First-principles data

formula & space group & system & theory & remark & result & measured \\
\hline
C1 Hf2 Mo1 N2 & P3m1 & -1.5% biaxial strain parallel to (0001), zero out-of-plane strain & r2SCAN meta-GGA & - & density of states N(E) averaged over approximately E$_F$ ± 0.2 eV 0.324 states/eV per atom & - \\
cubic Ag-Bi compound AgBi$_3$ & Pm$\bar{3}$m, #221 & - & DFT-LDA & - & density of states N(E) averaged over approximately E$_F$ ± 0.2 eV 0.761 states/eV per atom & - \\
hexagonal La-Ru-Pb compound LaRu$_3$Pb$_2$ & P6/mmm, #191 & - & DFT (PBE) & - & density of states N(E) averaged over approximately E$_F$ ± 0.2 eV 1.067 states/eV per atom; spin polarization ratio near the Fermi energy -16.12 %; maximum atom-resolved spin moment 0.277 Bohr magnetons & - \\
trigonal tungsten ruthenium nitride WRuN$_2$ & P3m1, #156 & under an applied pressure of 10 GPa & r2SCAN meta-GGA & - & density of states N(E) averaged over approximately E$_F$ ± 0.2 eV 0.553 states/eV per atom & - \\
tetragonal Fe-Pd-Ni-Pt compound FePdNiPt & P4/mmm, #123 & (001) biaxial strain, ε = +1.2% & r2SCAN meta-GGA & - & density of states N(E) averaged over approximately E$_F$ ± 0.2 eV 0.582 states/eV per atom; spin polarization ratio near the Fermi energy -48.24 %; maximum atom-resolved spin moment 3.336 Bohr magnetons & - \\
Si5C3Ge2 & I-4m2 & -3% biaxial strain in the (001) plane & r2SCAN meta-GGA & - & density of states N(E) averaged over approximately E$_F$ ± 0.2 eV 0.219 states/eV per atom; average in-plane stress (tensile positive) -5.700 GPa & - \\
tetragonal strontium tin lead oxide Sr$_2$SnPbO$_6$ & P4/mmm, #123 & - & DFT (PBE) & doubtful & density of states N(E) averaged over approximately E$_F$ ± 0.2 eV 0.046 states/eV per atom & - \\
C49 zirconium disilicide & - & (001) biaxial strain, ε = +2.4% & DFT (PBE) & - & density of states N(E) averaged over approximately E$_F$ ± 0.2 eV 0.274 states/eV per atom; ΔE vs. the undeformed cell 14.41 meV/atom; average in-plane stress (tensile positive) 5.412 GPa & - \\
body-centered cubic lithium metal & - & - & DFT (PBEsol) & - & density of states N(E) averaged over approximately E$_F$ ± 0.2 eV 0.484 states/eV per atom; average Fermi velocity 8.314 10⁵ m/s; shear modulus (VRH average) 4.17 GPa; VRH Young's modulus 11.34 GPa; C11 14.40 GPa; C12 12.97 GPa & shear modulus = 4.24 GPa (bcc, 298 K), Young's modulus = 12 GPa, C11 = 13.5 GPa (cubic, single crystal, 298 K, adiabatic), C12 = 11.3 GPa (single crystal) \\
rhombohedral Ga$_2$TeSe & R$\bar{3}$m, #166 & (11$\bar{2}$0) biaxial strain, ε = +2% & DFT (PBEsol) & - & density of states N(E) averaged over approximately E$_F$ ± 0.2 eV 0.418 states/eV per atom; ΔE vs. the undeformed cell 5.573 meV/atom; average in-plane stress (tensile positive) 2.018 GPa & - \\
rhombohedral titanium chromium nitride TiCrN$_2$ & R$\bar{3}$m, #166 & - & DFT (PBEsol) & - & density of states N(E) averaged over approximately E$_F$ ± 0.2 eV 0.309 states/eV per atom; average Fermi velocity 4.952 10⁵ m/s; spin polarization ratio near the Fermi energy -38.69 %; maximum atom-resolved spin moment 2.184 Bohr magnetons & - \\
rock-salt niobium mononitride & - & - & r2SCAN meta-GGA & - & density of states N(E) averaged over approximately E$_F$ ± 0.2 eV 0.460 states/eV per atom; average Fermi velocity 8.559 10⁵ m/s & - \\
BaNbSb2 & I4/mmm & - & revTPSS & doubtful & density of states N(E) averaged over approximately E$_F$ ± 0.2 eV 0.559 states/eV per atom & - \\
tetragonal strontium lead ruthenium oxide SrPbRu$_2$O$_6$ & I$\bar{4}$2m, #121 & (001) biaxial strain, ε = +1% & DFT (PBE) & - & density of states N(E) averaged over approximately E$_F$ ± 0.2 eV 0.504 states/eV per atom; spin polarization ratio near the Fermi energy -33.26 %; maximum atom-resolved spin moment 0.967 Bohr magnetons; ΔE vs. the undeformed cell 1.852 meV/atom; average in-plane stress (tensile positive) 2.412 GPa & - \\
SnGe & F-43m & - & optB86b-vdW & doubtful & density of states N(E) averaged over approximately E$_F$ ± 0.2 eV 0.054 states/eV per atom & - \\
D022 titanium trialuminide & I4/mmm, #139 & - & r2SCAN meta-GGA & - & density of states N(E) averaged over approximately E$_F$ ± 0.2 eV 0.402 states/eV per atom; average Fermi velocity 5.019 10⁵ m/s & - \\
cubic Li-Zn compound Li$_3$Zn & Fm$\bar{3}$m, #225 & - & PW91 & - & density of states N(E) averaged over approximately E$_F$ ± 0.2 eV 0.464 states/eV per atom; average Fermi velocity 7.350 10⁵ m/s; shear modulus (VRH average) 9.08 GPa; VRH Young's modulus 24.21 GPa; C11 27.10 GPa; C12 22.86 GPa & - \\
trigonal InGaNAs & P3m1, #156 & - & revPBE & - & density of states N(E) averaged over approximately E$_F$ ± 0.2 eV 0.297 states/eV per atom & - \\
Sn & Ia-3 & +2% uniaxial strain along [001] & DFT (PBE) & - & density of states N(E) averaged over approximately E$_F$ ± 0.2 eV 0.291 states/eV per atom & - \\
GeS$_2$Zn & R$\bar{3}$m & - & DFT (PBEsol) & - & density of states N(E) averaged over approximately E$_F$ ± 0.2 eV 0.092 states/eV per atom & - \\
cubic sodium neodymium zirconium oxide NaNdZr$_2$O$_6$ & Fm$\bar{3}$m, #225 & - & DFT (PBE) & - & density of states N(E) averaged over approximately E$_F$ ± 0.2 eV 0.847 states/eV per atom; spin polarization ratio near the Fermi energy 88.72 %; maximum atom-resolved spin moment 2.998 Bohr magnetons & - \\
trigonal HfSTe & P3m1, #156 & ε_[11$\bar{2}$0] = +1%, uniaxial & DFT-LDA & - & density of states N(E) averaged over approximately E$_F$ ± 0.2 eV 0.226 states/eV per atom; average Fermi velocity 3.848 10⁵ m/s & - \\
monoclinic tantalum rhenium lead silicide TaRePb$_2$Si$_2$ & C2/m, #12 & - & r2SCAN meta-GGA & - & density of states N(E) averaged over approximately E$_F$ ± 0.2 eV 0.298 states/eV per atom & - \\
D022 TaAl3 & I4/mmm & - & DFT (PBE) & - & density of states N(E) averaged over approximately E$_F$ ± 0.2 eV 0.165 states/eV per atom; average Fermi velocity 3.473 10⁵ m/s & - \\
Fe4GaAlB4 & Cmmm & spins ferromagnetic & SCAN & - & density of states N(E) averaged over approximately E$_F$ ± 0.2 eV 0.165 states/eV per atom; spin polarization ratio near the Fermi energy 39.28 %; maximum atom-resolved spin moment 1.603 Bohr magnetons & - \\
orthorhombic La-Ni-Zn compound LaNiZn$_2$ & Cmmm, #65 & +3.6% strain along [010], no Poisson relaxation & DFT (PBE) & - & density of states N(E) averaged over approximately E$_F$ ± 0.2 eV 0.652 states/eV per atom & - \\
Ti3Co3Ge2Si & P-6 & -2% biaxial strain in the (0001) plane & DFT (PBE) & - & density of states N(E) averaged over approximately E$_F$ ± 0.2 eV 0.678 states/eV per atom; ΔE vs. the undeformed cell 9.289 meV/atom; average in-plane stress (tensile positive) -5.804 GPa & - \\
rhombohedral InSbTe$_3$ & R3m, #160 & - & vdW-DF-C09 & doubtful & density of states N(E) averaged over approximately E$_F$ ± 0.2 eV 0.173 states/eV per atom & - \\
rhombohedral MoCo$_3$GeSi$_3$ & R3, #146 & under an applied pressure of 6 GPa & DFT-LDA & - & density of states N(E) averaged over approximately E$_F$ ± 0.2 eV 0.710 states/eV per atom & - \\
tetragonal Sc$_2$In$_2$As$_3$N & I4/mmm, #139 & - & DFT (PBEsol) & doubtful & density of states N(E) averaged over approximately E$_F$ ± 0.2 eV 0.168 states/eV per atom & - \\
PtCo3Si4 & R3 & - & TPSS & - & density of states N(E) averaged over approximately E$_F$ ± 0.2 eV 0.436 states/eV per atom & - \\
trigonal TiSnSe$_3$Te & P3m1, #156 & - & PBE+D3(BJ) & - & density of states N(E) averaged over approximately E$_F$ ± 0.2 eV 0.194 states/eV per atom & - \\